ordered Na₀.₂₅Li₀.₇₅ (Fm3̄m) by PBEsol => mass density 0.747 g/cm^3, mean distance to the closest neighbouring atom 3.162 angstrom, lattice parameter a 7.303 angstrom, average distance from Li to its 8 nearest neighbors 3.162 angstrom, average distance from Na to its 8 nearest neighbors 3.162 angstrom
CoB (Pnma) by PBEsol => average volume per atom 7.5 Å³/atom [lab value: volume = 7.86 Å³/atom (diffraction)]
Al₃P₂As (I4̄m2), constrained to the Ga₃P₂As lattice by PBEsol (remark: doubtful) => electron effective mass 0.32 m0
Al3P2N (Cmc21) by PET-OMAD-S (machine-learned potential) => average volume per atom 16.3 Å³/atom
ordered Ga₀.₅In₀.₅Sb (C222) by r2SCAN => average DOS within approximately ±0.2 eV of the Fermi level 0.365 states/eV per atom, mean Fermi speed 11.15 10⁵ m/s, unscreened plasma energy averaged over polarisation directions 7.583 eV, bulk resistivity × MFP, directional mean 11.16 10⁻¹⁶ Ω m²
cubic ReO3 (Pm-3m) by PET-OMat-S (machine-learned potential) => average volume per atom 13.6 Å³/atom [lab value: volume = 13.02 Å³/atom (diffraction)]
wurtzite SiC, +2% (0001) biaxial strain by PBE0@PBE => calculated bandgap energy 3.95 eV [lab value: unstrained SiC (2H, P63mc): band gap = 3.3 eV (indirect)]
δ-Al3Ni2 (P-3m1), +3% uniaxial strain along [0001] by PBEsol => room-temperature resistivity 5.5 uOhm cm
B3 AlAs, pressure: 4 GPa by HSE06@PBE => calculated bandgap energy 2.02 eV [lab value: AlAs (zincblende, F-43m) at ambient pressure: band gap = 2.15 eV (300 K, indirect, excitonic gap, photoluminescence)]
CsRb3H4 (Pm-3m) by PBE+D4 => electron effective mass 0.48 m0
AlB2-type NbB₂, under uniaxial strain of -1% in the [0001] direction by PBEsol => lattice parameter a 3.103 angstrom, cell length c 3.259 angstrom, mass density 6.999 g/cm^3, mean distance to the closest neighbouring atom 2.002 angstrom, shortest Nb–X distance (X in the first shell) 2.422 angstrom, maximum distance from Nb to its first-shell neighbors 2.422 angstrom [lab value: unstrained NbB2 (hexagonal, P6/mmm): a = 3.111 Å, density = 6.98 g/cm³]
intermetallic Ru₂Al₃ (I4/mmm) by PET-OMAD-S (machine-learned potential) => average volume per atom 13.4 Å³/atom
NaSbTe₂ (R3̄m) by PBEsol => arithmetic mean of the Voigt and Reuss shear moduli 17.44 GPa, E_VRH 44.06 GPa, elastic constant C11 63.21 GPa, elastic constant C12 17.89 GPa, elastic constant C13 20.28 GPa
zinc-blende ZnSe (F-43m), at 1 GPa by PBE => electron effective mass 0.09 m0 [lab value: ZnSe (F-43m) at ambient pressure: electron mass = 0.13 m_e]
BaCO₃ (R3m), under uniaxial strain of +4.5% in the [0001] direction by PBE+D3(BJ) => electron effective mass 0.85 m0
platinum silicide Pt₂Si (I4/mmm), shear strain of +2.25% between the [100] and [001] directions by SevenNet-l3i5 (machine-learned potential) (remark: doubtful: this method may have relaxed the cell to another structure than the given one) => lowest q = 0 optical phonon frequency ν_opt (minus sign if imaginary) 126.1 cm⁻¹